Calculated properties

Cr2AlB [P63/mmc], +0.8% uniaxial strain along [11-20] by DFT-HSE06 → calculated E_gap 0.00 eV
V2RhPt [P4/mmm] by DFT-HSE06 → density of states N(E) averaged over approximately E_F ± 0.4 eV 0.630 states/eV per atom
Ga4NAs3 [Pmm2], keeping the Ga4NP3 lattice by OFR2 → density of states N(E) averaged over approximately E_F ± 0.2 eV 0.030 states/eV per atom
CuBC4N4 [P-43m], +2.4% biaxial strain in the (111) plane, other dimensions held by r2SCAN+D3(BJ) → static relative permittivity 3.2
1T-SnS2, pressurized to 4.5 GPa by HSE06+D3(BJ) → calculated minimum direct band gap 2.783 eV [experiment: SnS2 (CdI2 type, P-3m1) at ambient pressure: smallest direct gap 2.88 eV (single crystal, forbidden direct transitions, optical absorption)]
BaLaAu2As2 [P-3m1] by PET-OMat-S (machine-learned potential) → ΔE_f -0.97 eV/atom
Y4Pt3Pd [P4/mmm] by DFT-PBEsol (remark: without LO-TO splitting) → ω_max(Γ) 203 cm^-1
GaAl3SiO8 [Cm] by r2SCAN+D3(BJ)-ATM (remark: doubtful) → directionally averaged hole effective mass (harmonic mean) 4.992 m_0
radium zinc fluoride Ra2ZnF6 [P-3m1] by DFT-r2SCAN → electron effective mass 0.40 m_0
Ca-Sc-Ti-Pt compound CaScTiPt2 [I-4m2] by DFT-PBEsol → density of states N(E) averaged over approximately E_F ± 0.2 eV 0.848 states/eV per atom, Hill-averaged shear modulus G_H 30.06 GPa, modulus of elasticity (Hill average) 82.52 GPa, C11 137.3 GPa, C12 89.12 GPa, C13 91.96 GPa
ordered Hf1.5Ti1.5Fe2Ni [I4/mmm] by DFT-HSE06 → ΔE_f 0.00 eV/atom
MoN [P63/mmc], at 3 GPa by DFT-HSE06 → V/N 9.7 Å³ per atom [experiment: MoN (P63mc) at ambient pressure: volume 10.01 Å³/atom (diffraction)]
InGa3P3Sb [R3m] by HISS → calculated E_gap 0.73 eV
In6PSb5 [C222], at 0.5 GPa by DFT-r2SCAN → V/N 33.1 Å³ per atom
zinc-blende BeTe by DFT-r2SCAN → V/N 22.6 Å³ per atom
magnesium oxide MgO2 [Pa-3], +1.5% [001] uniaxial strain by DFT-HSE06 (remark: without LO-TO splitting) → ω_max(Γ) 977 cm^-1
Al4Se3S2 [C2/m] by BEEF-vdW → ΔE_f -0.70 eV/atom
Ti-Nb-Pt-Al compound TiNbPtAl5 [Pmm2] by DFT-r2SCAN → V/N 15.6 Å³ per atom
pyrite-type CdO2 by DFT-r2SCAN → density 6.394 g/cc, average nearest-neighbor distance ⟨d_NN⟩ 1.760 Å, a 5.313 Å, average nearest-neighbor distance at the 6-coordinate Cd site 2.309 Å [experiment: a = 5.313 Å (cubic)]
ordered SnGe1.5Si0.5N4 [R3m], -0.75% [0001] uniaxial strain by DFT-r2SCAN → V/N 10.7 Å³ per atom
magnesium mercury zinc sulfide Mg3Hg2ZnS6 [P3m1], keeping the Cd3Hg2ZnS6 lattice by DFT-HSE06 → min. optical phonon freq. at Γ (imag. as negative) 26.93 cm^-1
Ca4Po3Te [Pm-3m], +1.2% biaxial strain in the (001) plane by DD-r2SCANH → calculated E_gap 2.67 eV
zirconium hafnium carbide Zr2HfC3 [Immm] by PET-MAD-S 1.6 (machine-learned potential) → ΔE_f -1.08 eV/atom
In [I4/mmm] by vdW-DF-C09 → density of states N(E) averaged over approximately E_F ± 0.2 eV 0.419 states/eV per atom, average v_F 15.76 10⁵ m/s, Drude plasma energy ħω_p averaged over directions 10.32 eV, intraband plasma energy for polarisation parallel to the basal plane 10.34 eV, c-axis Drude plasma frequency 10.29 eV, product of resistivity and electron mean free path, averaged over directions 7.465 10⁻¹⁶ Ω m² [experiment: plasma energy 10.9 eV (unrestricted Drude plus two-Lorentz fit)]
cubic perovskite NbBaO3 [Pm-3m] by DFT-r2SCAN → density of states N(E) averaged over approximately E_F ± 0.4 eV 0.254 states/eV per atom, Hill-averaged shear modulus G_H 99.62 GPa, modulus of elasticity (Hill average) 253.5 GPa, C11 346.3 GPa, C12 105.0 GPa, C44 87.61 GPa
SnGeHfO6 [P312] by MACE-MPA-0+D3(BJ) (machine-learned potential) → V/N 11.3 Å³ per atom
strontium magnesium hydride SrMg2H6 [P-31m] by optPBE-vdW (remark: doubtful) → directionally averaged hole effective mass (harmonic mean) 0.980 m_0
Ti-Mo-Pt compound TiMo2Pt [Ama2] by DFT-r2SCAN → a 4.988 Å, cell parameter along the b axis 7.121 Å, c lattice constant 7.005 Å, density 11.61 g/cc, average nearest-neighbor distance ⟨d_NN⟩ 2.537 Å
MgTiO3 [C2/m] by PET-MAD-S 1.6 (machine-learned potential) → min. optical phonon freq. at Γ (imag. as negative) 116.8 cm^-1, mean phonon thermal conductivity κ_ph at a temperature of 300 K 10.49 W m⁻¹ K⁻¹, direction-averaged lattice contribution to the thermal conductivity at 300 K with every element isotopically pure 10.61 W m⁻¹ K⁻¹ [experiment: MgTiO3 (R-3): thermal conductivity 6.7 W/(m K) (ceramic, 298 K, 1.7% porosity)]
BiAl2SbO8 [Immm] by DFT-PBEsol → calculated minimum direct band gap 0.431 eV
SnZn2Te3Se [Cm] by DFT-HSE06 (remark: doubtful) → electron effective mass 0.21 m_0
ordered AgBSe1.5S0.5 [P1] by GW (G0W0@PBEsol) → calculated E_gap 2.14 eV